DFT results

tetragonal SnO
functional: vdW-DF-C09
volume: 17.7 Å³ per atom
measured: volume = 17.46 Å³/atom (diffraction)

tantalum molybdenum selenide TaMo3Se8 (space group Cm)
functional: r²SCAN+SOC
density of states within about 0.4 eV of the Fermi level: 0.304 states/eV per atom

Ru2PtNi (space group P3m1), (11-20) surface, 4.0 Å film
functional: DFT-PBEsol
density of states within about 0.2 eV of the Fermi level: 1.756 states/eV per atom
spin polarisation near the Fermi level: -12.66 %
largest spin moment on one atom: 0.506 μB

potassium sodium telluride KNaTe (space group Pnma)
functional: DFT-PBE
computed band gap: 1.95 eV